First-principles data

formula & symmetry & system & method & remark & result & experimental value \\
\hline
CSi$_3$Ge$_4$ & R3m & - & BLYP & - & average volume per atom 20.8 Å³ per atom & - \\
Sr$_2$Ga$_3$Ge & Pmm2 & - & AM05 & - & mean density of states in a window of roughly ±0.2 eV centred on E$_F$ 0.331 states/eV per atom & - \\
ZrAuAl & P63/mmc & - & HSEsol & without LO-TO splitting & highest Γ-point phonon frequency 344 1/cm & - \\
SrCO3 & R3m & - & RPA@r²SCAN & - & ΔH$_f$ -2.43 eV/atom & SrCO3 (Pnma): formation enthalpy = -1220.1 kJ/mol (298 K) \\
Ca$_2$GaSbO$_6$ & I4/m & - & r2SCAN & doubtful & directional harmonic mean hole mass ⟨1/m$_h$*⟩⁻¹ 1.701 m_0 & - \\
rock salt HgSe & - & - & WC & - & mean density of states in a window of roughly ±0.4 eV centred on E$_F$ 0.499 states/eV per atom & - \\
TiSe2 & Pbcn & -2.4% biaxial strain in the (001) plane & PBEsol & doubtful & mean density of states in a window of roughly ±0.4 eV centred on E$_F$ 0.382 states/eV per atom & - \\
Lu$_3$C$_2$ & P-3m1 & on the lattice of Y3C2 & HSE06 & - & mean density of states in a window of roughly ±0.2 eV centred on E$_F$ 0.205 states/eV per atom & - \\
K$_2$CaMgP$_2$ & P-4m2 & - & HSE06 & - & calculated smallest direct gap 2.395 eV & - \\
YAgS$_2$ & P-3m1 & - & r2SCAN & - & average volume per atom 21.6 Å³ per atom & - \\
Zr$_2$TiGeO$_8$ & C222 & - & r²SCAN0 & - & calculated smallest direct gap 5.668 eV & - \\
Ni2InAuSn2 & P-4m2 & - & HSE06 & - & mean density of states in a window of roughly ±0.2 eV centred on E$_F$ 0.389 states/eV per atom; G$_H$ 31.29 GPa; polycrystalline Young's modulus (Hill) 85.46 GPa; elastic stiffness coefficient c$_{11}$ 155.6 GPa; elastic stiffness coefficient c$_{12}$ 81.46 GPa; elastic stiffness coefficient c$_{13}$ 78.97 GPa & - \\
Ba$_2$CuO$_2$F$_2$ & I4/mmm & +1.8% shear strain between [110] and [001] & PBEsol & without LO-TO splitting & highest Γ-point phonon frequency 541 1/cm & - \\
Cs$_2$Ag$_3$H$_5$ & C2/m & on the lattice of Cs2Na3H5 & PBEsol & - & calculated bandgap energy 0.81 eV & - \\
ordered BaHf$_{0.5}$Zr$_{0.5}$Au$_2$Ga$_2$ & Imm2 & - & optB88-vdW & doubtful: it includes the strain energy of another functional's geometry & enthalpy of mixing ΔH$_{mix}$ from the P-6m2 end members BaHfAu$_2$Ga$_2$ and BaZrAu$_2$Ga$_2$ 0.127 meV/atom & - \\
TaRuN$_2$ & P321 & - & PET-OMAD-S (machine-learned potential) & - & average volume per atom 10.9 Å³ per atom & - \\
Gd3GaO & P-4m2 & - & r2SCAN & - & ΔH$_f$ -1.47 eV/atom & - \\
TaIr7 & Fm-3m & - & rSCAN & - & mean density of states in a window of roughly ±0.2 eV centred on E$_F$ 0.774 states/eV per atom & - \\
BaPtSeO6 & P312 & - & r²SCAN+D3(BJ) & - & static ε$_r$ 9.8 & - \\
ordered AlAs$_{0.2}$Sb$_{0.8}$ & R3m & - & HSE06 & - & calculated smallest direct gap 1.087 eV; directional harmonic mean hole mass ⟨1/m$_h$*⟩⁻¹ 0.216 m_0 & - \\
PbCdSn$_2$S$_4$ & C2/m & - & r2SCAN & without LO-TO splitting & highest Γ-point phonon frequency 253 1/cm & - \\
TiFeCoSi & F-43m & -0.75% biaxial strain in the (001) plane & MS-B86bl & - & magnetization M 0.25 Bohr magnetons per atom & unstrained TiFeCoSi (F-43m): saturation moment per atom = 0.3108 μB (magnetometry) \\
delafossite YCuO$_2$ & R-3m & +4.5% shear strain between [11-20] and [1-100] & PBEsol & - & strain energy E$_s$ 5.753 meV/atom; shear stress 2.709 GPa & - \\
Mg$_4$SnSe$_2$Te$_3$ & R3m & -2% biaxial strain in the (0001) plane & HISS+SOC & - & calculated bandgap energy 0.41 eV & - \\
NiAs-type TiSe & - & -2% biaxial strain in the (11-20) plane & PBEsol & - & softest optical mode frequency at q = 0 (negative if unstable) 181.3 1/cm & - \\
RuSi & P4/nmm & - & PBEsol & - & ρ(300 K) 32.4 micro-ohm cm & - \\
ZrCdIn2 & P4/mmm & - & PBEsol & without LO-TO splitting & highest Γ-point phonon frequency 188 1/cm & - \\
face-centered cubic V & - & - & r2SCAN & - & average volume per atom 13.8 Å³ per atom & V (Im-3m): volume = 13.83 Å³/atom (diffraction) \\
wurtzite GaAs & - & -1.5% biaxial strain in the (11-20) plane & r2SCAN & - & lattice strain perpendicular to the (11-20) planes 0.875 % & - \\
InAsS3Se & P1 & - & DD-RSH-CAM & - & calculated smallest direct gap 3.534 eV & - \\
YSc$_3$In$_2$N$_6$ & P3m1 & - & HISS & - & CBM effective mass 0.43 m_0 & - \\
CrFe$_2$Ni & P4/mmm & at 2.5 GPa & MACE-MPA-0 (machine-learned potential) & - & average volume per atom 11.1 Å³ per atom & - \\